Computed values

formula  space group  system  method  remark  result  measured
SrCaCo₄Al₄N₈  #1  -  SevenNet-0 (machine-learned potential)  -  atomic volume 11.4 Å3/atom  -
tantalum cobalt silicide (TaCo₆Si₅)  #65  at 6 GPa  r2SCAN  -  lattice parameter along the a axis 4.034 Å; b 12.17 Å; cell length c 5.272 Å; crystallographic density D_x 8.659 g/cm3; average distance from each atom to its closest neighbor 2.351 Å; ⟨d⟩ from the Ta site to its 14 NNs 2.612 Å  -
KYbSe2  P63/mmc  -  PET-OMat-S (machine-learned potential)  -  stiffness matrix element C44 21.32 GPa; Voigt-Reuss-Hill Poisson ratio ν_VRH 0.234; v_L (polycrystal) 3.583 km s⁻¹; polycrystalline transverse sound velocity 2.111 km s⁻¹; elastic-constant Debye temperature T_D 227.6 K  -
uranium nitride chloride  #129  +3% uniaxial strain along [001]  PBEsol  -  net magnetic moment μ 0.67 μB/atom  -
zirconium germanate  #14  -  MACE-MPA-0 (machine-learned potential)  -  atomic volume 11.4 Å3/atom  ZrGeO4 (I41/a): volume 10.41 Å³/atom (diffraction)
C2H7N3S2  P-1  at 1 GPa  r2SCAN+D3(BJ)  doubtful  hole effective mass (harmonic mean over directions) 4.139 m_0  -
NiAs-type nickel selenide  -  -  PET-OMat-S (machine-learned potential)  -  ΔH_f -0.23 eV/atom  NiSe (phase not stated): formation enthalpy -74.893 kJ/mol
molybdenum cobalt silicide (MoCo₃Si₄)  #146  -  GFN1-xTB (tight binding)  -  atomic volume 13.1 Å3/atom  -